Simulation summary

We ran r2SCAN on Hf2Ta2C3 (space group R-3m) and found that its volume is 13.1 Å³ per atom.
When La2Ni2Ag (space group Cmmm) is calculated with r2SCAN, the magnetic moment per atom is 0.00 μB/atom.
We ran r2SCAN on hexagonal Ba₃CrN₃ (space group P6₃/m) and found that its volume is 23.5 Å³ per atom.
We ran r2SCAN on monoclinic Ti₉GeO₂₀ (space group C2/m) and found that its density is 4.42 g/cm³, its energy relative to competing phases is 20 meV per atom and its cohesion energy is 6.58 eV per atom.
We ran r2SCAN on monoclinic Ta₃VO₈ (space group Cm) and found that its spectral width of the transparent region above the lowest plasmon frequency is 0.00 eV, its width of the energy window where the principal components of Re ε differ in sign is 0.59 eV, its chroma is 18, its L* colour parameter is 52, its red–green coordinate a* is 7 and its b* is 17.
We ran r2SCAN on chalcopyrite BeSiAs2 (space group I-42d) and found that its phononic thermal conductivity κ_ph parallel to the crystallographic a axis at 300 K from the BTE at the r2SCAN level is 123.08 W m⁻¹ K⁻¹, its lattice thermal conductivity along the b axis at 300 K (BTE, r2SCAN) is 123.08 W m⁻¹ K⁻¹, its c-axis phonon thermal conductivity κ_ph at T = 300 K (Boltzmann transport equation, r²SCAN meta-GGA) is 124.66 W m⁻¹ K⁻¹, its phonon mean free path at 50% cumulative lattice thermal conductivity at 300 K (BTE, r2SCAN) is 383.6 nm, its directionally averaged lattice thermal conductivity κ_l at 300 K for a monoisotopic composition (Peierls–Boltzmann equation, r2SCAN) is 124.80 W m⁻¹ K⁻¹ and its 4-phonon to total scattering rate ratio τ_4ph⁻¹/τ_tot⁻¹ for heat-carrying modes at 300 K (r2SCAN) is 14.09 %.
When La2Zn17 (space group R-3m) is calculated with linear response in r2SCAN, the λ_ep (r2SCAN, with any SOC correction) is 0.27.
When trigonal Mg₃SeS₂ (space group P3̄m1) (temperature: 600, bands: hse06, carriers: holes, doping: 19) is calculated with AMSET without the carriers' screening of phonons (r2SCAN's bands fitted to HSE06's, with spin-orbit coupling), the μ_p at 600 K from AMSET is 5 cm²/(V s), the AMSET-calculated p-type mobility at 600 K along the axis with the second-highest mobility is 8 cm²/(V s), the POP share of the total hole scattering rate at 600 K (pure crystal) is 89 %, the Fröhlich scattering rate for holes in the pristine material at 600 K is 360.8 per ps, the hole mobility at p = 10¹⁹ cm⁻³ and 600 K (AMSET) is 4 cm²/(V s) and the p-type conductivity at p = 10¹⁹ cm⁻³ and 600 K (AMSET) is 7 S/cm.
We ran r2SCAN on cubic strontium stannate (space group Pm3̄m) and found that its computed band gap E_g is 2.20 eV. In the lab, SrSnO3 (Pnma) shows a band gap of 3.9 eV (powder, 295 K, UV-Vis-NIR reflectance).
We ran r2SCAN+rVV10 on rhombohedral TaSe (space group R3̄m) and found that its magnetic moment per atom is 0.00 μB/atom.
When rhombohedral CdClF (space group R3̄m) is calculated with HSE06, the computed band gap E_g is 4.57 eV.
We ran r2SCAN on monoclinic LiLa₂RuO₆ (space group P2₁/c) and found that its maximum local moment m_max is 1.55 μB, its net magnetization is 0.00 T and its energy gain of the FM state over the most stable alternative spin configuration is -16 meV per magnetic atom. Measurements on it find an ordered moment of 2.2 μB (powder, for Ru, neutron diffraction).